DFT results

[DFT-HSE06] (010)-oriented NdP5 surface [P2_1/m, #11], outermost layer P, subsurface P, P and P, from the bulk band edges (remark: 4f levels left out): ionization potential = 5.3 eV
[DFT-r2SCAN] (01-1)-oriented triclinic KGdMo2O8 surface, outermost layer O, subsurface O and 2 O, from the bulk band edges: ionization potential = 7.9 eV
[DFT-HSE06] Ba3WO6 [R-3], (21-34) surface, ending in Ba over Ba2O6, from the bulk band edges: ionization potential = 5.0 eV
[DFT-r2SCAN] (001)-oriented MoTe2O7 surface [P2_1/c, #14], outermost layer O, subsurface MoO2, from the bulk band edges: ionization potential = 8.0 eV
[DFT-HSE06] (010)-oriented InPO4·2H2O surface [P2_1/c, #14], outermost layer H (out of OH2), subsurface half a plane of O, OH (out of OH2) and PO, from the bulk band edges: ionization potential = 8.7 eV
[r2SCAN+rVV10] (0001)-oriented ZrSe2 surface [R-3m, #166], outermost layer Se, subsurface Zr, from the bulk band edges: ionization potential = 5.9 eV [observed: ZrSe2 (P-3m1): ionisation energy 6.12 eV (single crystal, (001) face, photoemission)]
[DFT-HSE06] Ag2SnTeSe2 [Cmc21], (100) surface, ending in AgSe over SnTe, from the bulk band edges: ionization potential = 5.5 eV
[DFT-HSE06] (010)-oriented C5H5CoN5O3 surface [P-1, #2], outermost layer N, subsurface H, from the bulk band edges: ionization potential = 6.9 eV